Simulation summary

SiC (space group P3m1) by PBEsol -> atomic volume 11 Å³ per atom; vs observed: SiC (24-layer polytype, R3m): volume = 10.37 Å³/atom (diffraction)
zinc-blende beryllium selenide, pressure: 10 GPa by r²SCAN -> atomic volume 16 Å³ per atom
CrB-type scandium monosilicide by LDA -> atomic volume 17 Å³ per atom
YAuGe (space group P63mc) by PBEsol -> atomic volume 20 Å³ per atom; vs observed: volume = 20.52 Å³/atom (diffraction)